{"compound": "CuGaAl", "space_group": "F-43m", "method": "LDA", "calculated VBM–CBM gap [eV]": 0.00}
{"compound": "AlBN2", "space_group": "Cm, monoclinic", "system": "(010) surface plane, d_slab = 5.4 Å", "method": "HSE06@PBE", "calculated VBM–CBM gap [eV]": 3.32}
{"compound": "ordered AlP0.5As0.5", "space_group": "R3m, rhombohedral", "system": "(11-20) surface plane, d_slab = 7.9 Å", "method": "HSEsol", "calculated VBM–CBM gap [eV]": 1.92}
{"compound": "CdZn3Mg2O6", "space_group": "Cm, monoclinic", "method": "PBEsol", "calculated VBM–CBM gap [eV]": 1.14}
{"compound": "ordered Nb0.5Ta0.5C", "space_group": "P4/mmm, tetragonal", "method": "LDA", "calculated VBM–CBM gap [eV]": 0.00}
{"compound": "ordered Sn0.1875Si0.125Ge0.6875", "space_group": "Pm, monoclinic", "method": "HSE06", "remark": "doubtful: the step to a band edge, which was taken from another method's bands, may not hold here", "calculated VBM–CBM gap [eV]": 0.00}
{"compound": "chalcopyrite InLiTe2", "space_group": "I-42d, tetragonal", "system": "(110) surface plane, d_slab = 9.2 Å", "method": "HSE06@PBE", "calculated VBM–CBM gap [eV]": 2.38, "measured": "bulk InLiTe2 (chalcopyrite, I-42d): band gap 1.46 eV"}
{"compound": "BiTlS2", "space_group": "R-3m, rhombohedral", "system": "(11-20) surface plane, d_slab = 6.1 Å", "method": "PBE", "calculated VBM–CBM gap [eV]": 0.00, "measured": "bulk BiTlS2 (R-3m): band gap 0.4 eV"}
{"compound": "1T-HfSe2", "space_group": "P-3m1", "method": "HSE06@PBE", "calculated VBM–CBM gap [eV]": 1.03, "measured": "band gap 1.0 eV (295 K, scanning tunnelling spectroscopy)"}
{"compound": "Sn2CdMgO6", "space_group": "R3, rhombohedral", "method": "PBE+D3(BJ)", "calculated VBM–CBM gap [eV]": 1.42}
{"compound": "Bi2TeSSe", "system": "nanosheet", "method": "PBE", "calculated VBM–CBM gap [eV]": 1.00}
{"compound": "orthorhombic BaI2", "system": "(001) surface plane, d_slab = 16.3 Å", "method": "PBE", "calculated VBM–CBM gap [eV]": 3.63}
{"compound": "fluorite-type Al2Pt", "space_group": "Fm-3m, cubic", "system": "(111) surface plane, d_slab = 17.0 Å", "method": "PBEsol", "calculated VBM–CBM gap [eV]": 0.00, "measured": "bulk Al2Pt (Fm-3m): band gap 0 eV (a metal, no gap)"}
{"compound": "ordered AlAs0.5Sb0.5", "space_group": "P3m1, trigonal", "method": "HSE06@PBE", "calculated VBM–CBM gap [eV]": 0.93}
{"compound": "Cd3Pd", "system": "film with its surfaces parallel to the (111) planes, approx. thickness 7 Å, Ag instead of the outermost Cd", "method": "PBEsol", "calculated VBM–CBM gap [eV]": 0.00}
{"compound": "AlSrGe", "system": "film with its surfaces parallel to the (11-20) planes, thickness: approx. 11 Å, indexing: ordered cell, substitution: Zn for outermost Al", "method": "PBEsol", "calculated VBM–CBM gap [eV]": 0.00}
{"compound": "HgCdSTe", "space_group": "R3m", "system": "(11-20) surface, 4.4 Å film", "method": "PBEsol", "calculated VBM–CBM gap [eV]": 1.99}
{"compound": "MoTiN", "space_group": "I-4m2, tetragonal", "system": "(100) surface plane, d_slab = 8.4 Å", "method": "optB88-vdW", "calculated VBM–CBM gap [eV]": 0.00}
{"compound": "TiSSe", "space_group": "P63mc, hexagonal", "system": "nanosheet, number of layers: 3", "method": "PBE", "calculated VBM–CBM gap [eV]": 0.17}
{"compound": "o-HfO2", "space_group": "Pca21, orthorhombic", "method": "PBE", "calculated VBM–CBM gap [eV]": 4.35, "measured": "HfO2 (amorphous): band gap 5.7 eV (electron energy loss spectroscopy)"}
{"compound": "HgCdSeTe", "space_group": "P3m1, trigonal", "system": "(11-20) surface plane, d_slab = 9.1 Å", "method": "HSEsol", "calculated VBM–CBM gap [eV]": 1.75}
{"compound": "NbSe2", "space_group": "P63/mmc, hexagonal", "system": "nanosheet, thickness 1 layer", "method": "SCAN", "calculated VBM–CBM gap [eV]": 0.00, "measured": "bulk NbSe2 (P63/mmc): band gap 0 eV (a metal, no gap)"}
{"compound": "HfSiO4", "space_group": "I41/amd", "system": "(110) surface, 7.0 Å film", "method": "HSE06@PBE", "calculated VBM–CBM gap [eV]": 6.08, "measured": "bulk HfSiO4 (amorphous): band gap 6.0 eV"}
{"compound": "ordered Mg0.5Cd0.5Se", "space_group": "I-42d, tetragonal", "system": "(110) surface plane, d_slab = 12.7 Å", "method": "PBE+D3", "calculated VBM–CBM gap [eV]": 1.95}
{"compound": "cubic ZrOS", "system": "(001) surface plane, d_slab = 5.7 Å", "method": "LDA", "calculated VBM–CBM gap [eV]": 2.22}
{"compound": "SnTiSrBaO6", "space_group": "Pmmm, orthorhombic", "method": "PBE0", "calculated VBM–CBM gap [eV]": 4.64}
{"compound": "Cd3Sc", "space_group": "P63/mmc, hexagonal", "system": "(0001) surface plane, d_slab = 4.8 Å", "method": "PBEsol", "calculated VBM–CBM gap [eV]": 0.00}
{"compound": "hexagonal InN", "system": "(11-20) surface plane, d_slab = 3.5 Å", "method": "PW91", "calculated VBM–CBM gap [eV]": 1.12, "measured": "bulk InN (P63mc): band gap 0.7 eV (300 K, direct)"}
{"compound": "Ag3LiI4", "space_group": "P-43m, cubic", "method": "HSE06", "calculated VBM–CBM gap [eV]": 3.08}
{"compound": "zinc-blende HfC", "space_group": "F-43m, cubic", "method": "HSE06", "calculated VBM–CBM gap [eV]": 0.94}
{"compound": "Ga6TeS2Se3", "space_group": "P321, trigonal", "method": "PBE0", "calculated VBM–CBM gap [eV]": 2.58}
{"compound": "Sn2CuAgNi4", "space_group": "P4/mmm, tetragonal", "method": "r2SCAN", "calculated VBM–CBM gap [eV]": 0.00}